Crystal; Symmetry; Functional; Remark; Result; expt.
BaO; P-6m2, No. 187; r2SCAN; -; compression modulus 74 GPa; BaO (Fm-3m): bulk modulus 72 GPa (powder)
Zn8Zr4La; P6/mmm, No. 191; r2SCAN; -; computed energy gap 0.00 eV; -
Ba2CoPtO6; Amm2; r²SCAN+U; the magnetic order is undecided; magnetization M 0.50 μ_B/atom; -
Cu3SrBa2O6; C2/m, No. 12; r2SCAN; -; magnetization M 0.00 μ_B/atom; -